We ran DFT-HSE06 on O₈Sr₂Zr₃ (C2/m, no. 12) and found that its volume is 15 Å³/atom.
When C₂₄H₁₈N₆ (P1̄, no. 2) (+1.2% (010) biaxial strain) is calculated with PET-OMat-S+D3(BJ) (machine-learned potential), the volume is 10 Å³/atom. When unstrained C24H18N6 (P-1) is measured, the volume is 10.20 Å³/atom (298 K, diffraction).
When Pt3ZnPbSb (P21/m) is calculated with SevenNet-l3i5 (machine-learned potential) (remark: doubtful: it relaxed to a cell whose proportions differ from the given one's by over 8%), the volume is 20 Å³/atom.
When AlFeSi₂ (Cmcm, no. 63) is calculated with PET-OMat-S (machine-learned potential), the volume is 13 Å³/atom.
When CuHg₇ (Fmmm, no. 69) is calculated with DFT-PBEsol, the volume is 21 Å³/atom.
We ran r2SCAN+D3(BJ) on MoReS₂Se₂ (R3m, no. 160) and found that its volume is 19 Å³/atom.
We ran DFT-r2SCAN on Ru2FeAl (Fm-3m) (remark: not the ground state) and found that its volume is 13 Å³/atom.
When Au₂CoNi₂ (I4mm, no. 107) is calculated with DFT-PBEsol, the volume is 13 Å³/atom.
When FePt (Pmma) is calculated with PET-OMat-S (machine-learned potential), the volume is 13 Å³/atom. Experiment gives FePt (P4/mmm) a volume of 13.80 Å³/atom (diffraction).
When PtSe₃TeV (Cm, no. 8) (+1% (100) biaxial strain) is calculated with r2SCAN+D3(BJ), the volume is 22 Å³/atom.
We ran DFT-r2SCAN on ordered Hf₀.₅Ti₀.₅Ga₂Al₃ (I4̄2m, no. 121) and found that its volume is 17 Å³/atom.
We ran DFT-PBEsol on Al₄CoCu₄Ni (Cm, no. 8) (under 3 GPa pressure) and found that its volume is 13 Å³/atom.
When Pt2AgAuGa4 (Pm) (-1% biaxial strain in the (010) plane) is calculated with DFT-HSE06, the volume is 17 Å³/atom.
We ran DFT-PBEsol on ordered In₀.₄Ga₀.₆P₀.₆Sb₀.₄ (R3m, no. 160) and found that its volume is 26 Å³/atom.
We ran DFT-PBEsol on BaLa2O2 (I4/mmm) (+2% biaxial strain in the (110) plane) and found that its volume is 34 Å³/atom.
When PbHg3SSe3 (P3m1) (-4.5% biaxial strain in the (0001) plane) is calculated with DFT-r2SCAN, the volume is 29 Å³/atom.